Calculated properties

WCo3PtNi3 [P-4m2, tetragonal], under uniaxial strain of +2% in the [110] direction; DFT (PBEsol); cell volume per atom 11.6 Å³/atom
CdMgSSe [P3m1, trigonal]; r2SCAN+rVV10; cell volume per atom 25.4 Å³/atom
Ti5CN4 [I4/m, tetragonal], under biaxial strain of -0.8% in the (001) plane; GFN1-xTB (tight binding); cell volume per atom 9.3 Å³/atom
Ta2W2HfC5 [C2, monoclinic], pressurized to 8 GPa; MACE-MPA-0 (machine-learned potential); cell volume per atom 11.1 Å³/atom
Ge2SbGaTe5 [P3m1, trigonal], under biaxial strain of +1.5% in the (0001) plane; rev-vdW-DF2; cell volume per atom 28.6 Å³/atom
MoFeP [Pnma, orthorhombic]; PET-OMAD-S (machine-learned potential); cell volume per atom 11.8 Å³/atom
Lu2O2Se [P-3m1, trigonal]; SevenNet-l3i5 (machine-learned potential); cell volume per atom 16.3 Å³/atom
hexagonal close-packed Mo; DFT (PBEsol); cell volume per atom 15.6 Å³/atom [experimental value: Mo (Im-3m): volume 15.59 Å³/atom (diffraction)]
21R-SiC; SevenNet-0 (machine-learned potential); cell volume per atom 10.5 Å³/atom [experimental value: SiC (P3m1): volume 10.33 Å³/atom (diffraction)]
AlInGa2O6 [P-3m1, trigonal], under biaxial strain of +0.75% in the (10-10) plane; DFT (PBE); cell volume per atom 11.1 Å³/atom
TiNbC2 [Imma, orthorhombic]; r2SCAN meta-GGA; cell volume per atom 10.7 Å³/atom
ZnGeN2 [P3m1, trigonal]; DFT (PBEsol); cell volume per atom 11.5 Å³/atom [experimental value: ZnGeN2 (Pna21): volume 11.40 Å³/atom (diffraction)]
Pb3ZrNb2O9 [P4/mmm, tetragonal]; r2SCAN meta-GGA; cell volume per atom 13.7 Å³/atom
BaMnCu2 [P4/mmm, tetragonal]; SevenNet-l3i5 (machine-learned potential); cell volume per atom 19.8 Å³/atom
Sm2Mn12P7 [P-6, hexagonal]; DFT (PBE); cell volume per atom 13.0 Å³/atom
Pb2ZrTiO6 [P4mm]; r2SCAN meta-GGA; cell volume per atom 13.8 Å³/atom
SrPbO2 [R-3m], at 4 GPa; DFT (PBE); cell volume per atom 17.2 Å³/atom
GeSi9C2 [Cm], -3% biaxial strain in the (010) plane; DFT (PBEsol); cell volume per atom 15.8 Å³/atom
DyFePd [Pnma, orthorhombic]; DFT (PBE); cell volume per atom 19.1 Å³/atom
Ag2CuAl2 [Immm, orthorhombic], under biaxial strain of -1% in the (001) plane; PET-MAD-S 1.6 (machine-learned potential); cell volume per atom 15.3 Å³/atom
GaS [P63/mmc, hexagonal], starting model isostructural with NiAs; PBE+D3(BJ); cell volume per atom 17.8 Å³/atom
B8 MgTe; DFT (PBE); cell volume per atom 26.7 Å³/atom [experimental value: MgTe (P63mc): volume 32.42 Å³/atom (diffraction)]
Ge3Ga2Te6 [R3m]; rev-vdW-DF2; cell volume per atom 27.3 Å³/atom
BaCaHfZrO6 [F-43m, cubic]; r2SCAN meta-GGA; cell volume per atom 14.2 Å³/atom
WMoS3Se [P3m1]; GFN1-xTB (tight binding); cell volume per atom 17.7 Å³/atom
CaGa5 [F-43m, cubic], pressurized to 2 GPa; PET-MAD-S 1.6 (machine-learned potential); cell volume per atom 19.0 Å³/atom
TiTe2 [Fd-3m, cubic]; SevenNet-l3i5 (machine-learned potential); cell volume per atom 28.1 Å³/atom [experimental value: TiTe2 (P-3m1): volume 26.76 Å³/atom (diffraction)]
MgHgSe2 [P-4m2, tetragonal]; RPBE; cell volume per atom 29.8 Å³/atom
GeTa3C3Sn [R3m, rhombohedral]; DFT (PBE); cell volume per atom 16.6 Å³/atom
K2TaNbO6 [Fm-3m], -1.6% biaxial strain in the (001) plane; DFT (PBE); cell volume per atom 12.7 Å³/atom
PbGe [P63mc], +1.5% biaxial strain in the (11-20) plane; rVV10; cell volume per atom 35.2 Å³/atom
WMo [Cmme], +0.8% biaxial strain in the (001) plane; DFT (PBEsol); cell volume per atom 15.7 Å³/atom